Simulation summary

DFT (LDA) gives UCd [P4/mmm, no. 123] a magnetic moment per atom of 0.63 μB/atom.

DFT-PBEsol gives InGaN2 [Cmmm] a theoretical E$_g$ of 0.00 eV. In the lab, In0.5Ga0.5N (alloy, wurtzite, P63mc) shows a band gap of 1.75 eV (film, 295 K, optical absorption).

DFT (r2SCAN) gives Hf$_2$FeGe [Cmcm, no. 63] a D(E) averaged from about 0.2 eV below to about 0.2 eV above E$_F$ of 0.450 states/eV per atom, a degree of spin polarisation around E$_F$ of -0.89 % and a max. atomic spin moment m$_s$ of 1.490 Bohr magnetons.

DFT-PBEsol gives Cs$_2$Ca$_2$H$_2$Cl$_3$F [Cmcm, no. 63] a formation energy per atom of -1.88 eV/atom.

DFT (r2SCAN) predicts that Mg$_2$LaTaO$_6$ [R$\bar{3}$, no. 148] (uniaxially strained by +3% along [11$\bar{2}$0]) has a volume of 13.0 Å3/atom.

PET-MAD-S 1.6 (machine-learned potential) predicts that ZnAt$_2$ [I$\bar{4}$2d, no. 122] (remark: doubtful: it relaxed to a cell whose proportions differ from the given one's by over 8%) has a Voigt–Reuss–Hill shear modulus of 6.74 GPa, a VRH Young's modulus of 17.19 GPa, a second-order elastic constant C$_{11}$ of 17.51 GPa, a second-order elastic constant C$_{12}$ of 7.58 GPa, a second-order elastic constant C$_{13}$ of 11.71 GPa and a second-order elastic constant C$_{33}$ of 20.63 GPa.

MACE-MPA-0 (machine-learned potential) predicts that LiMgPdSn-type CrFeCoGe has a Voigt–Reuss–Hill shear modulus of 49.38 GPa, a VRH Young's modulus of 135.8 GPa, a second-order elastic constant C$_{11}$ of 203.4 GPa, a second-order elastic constant C$_{12}$ of 171.0 GPa, a second-order elastic constant C$_{44}$ of 99.49 GPa and a ν$_{VRH}$ of 0.376.

B3LYP gives Ba$_2$LaAcO$_4$Cl$_2$ [Amm2, no. 38] a theoretical lowest direct bandgap of 4.826 eV and a median of the energy distribution of optical transitions of 10.24 eV.

SCAN gives MnP-type ZrTe (under +3% shear between [010] and [001]) a D(E) averaged from about 0.2 eV below to about 0.2 eV above E$_F$ of 0.397 states/eV per atom.

hybrid DFT (HSE06) predicts that BaPt2P [I41/amd] (+4.5% biaxial strain in the (110) plane) has a D(E) averaged from about 0.2 eV below to about 0.2 eV above E$_F$ of 0.199 states/eV per atom, a strain energy of 34.81 meV/atom and an average in-plane normal stress (+ tensile, − compressive) of 4.813 GPa.

DFT (r2SCAN) predicts that AgCuZnGeTe$_4$ [I$\bar{4}$, no. 82] has a theoretical E$_g$ of 0.00 eV.

vdW-DF-cx gives B2 CoSi a magnetic moment per atom of 0.22 μB/atom.